C₈Si₇Sn (space group R3m), shear strain of +1.2% between the [0001] and [11̄00] directions / revTPSS / calculated band gap Eg: 0.40 eV
GdRu2Ge2 (space group I4/mmm), -1% biaxial strain in the (001) plane / SevenNet-0 (machine-learned potential) / strain energy per atom: 2.158 meV atom⁻¹ / average in-plane stress (σxx + σyy)/2 (tensile > 0): -1.812 GPa
AsGa₇P₆ (space group Imm2) / PBE / V/N: 21.2 Å^3/atom
GeSi7 (space group R3m) / PBEsol / V/N: 20.4 Å^3/atom
CoRhAl2 (space group P4/mmm) / PBEsol / DOS within ~0.2 eV of EF: 0.352 states/eV per atom / average electron speed at the Fermi level: 3.842 10⁵ m/s / isotropically averaged Drude plasma energy: 4.241 eV / Drude plasma frequency for light polarized in the basal plane: 4.230 eV / bare c-axis plasma frequency ωp,c: 4.263 eV / (ρλ)_avg over directions: 17.28 10⁻¹⁶ Ω m²
Hf2GeSiO8 (space group Cmm2), +3.6% shear strain between [001] and [100] / PBEsol / directionally averaged hole effective mass (harmonic mean): 2.047 m₀ / strain energy per atom: 4.971 meV atom⁻¹ / shear stress component: 4.208 GPa
AlGaIn₃Sb₅ (space group Cm) / PET-OMat-S+D3(BJ) (machine-learned potential) / V/N: 32.4 Å^3/atom
zinc-blende tin carbide / optB88-vdW / K0: 112 GPa
GeNi₂Pd₂Si₃ (space group Pm) / optB86b-vdW / DOS within ~0.2 eV of EF: 0.298 states/eV per atom
L11 CoPt (space group R3̄m) / EAM (force field) / V/N: 12.9 Å^3/atom [observed: CoPt (P4/mmm): volume 13.34 Å³/atom (diffraction)]
VNi2 (space group I4/mmm) / PET-OMat-S (machine-learned potential) / lowest optical phonon frequency at Γ (imaginary shown as negative): 204.9 cm⁻¹
FeAl (space group Pm-3m) / PBEsol / V/N: 11.5 Å^3/atom [observed: volume 12.32 Å³/atom (diffraction)]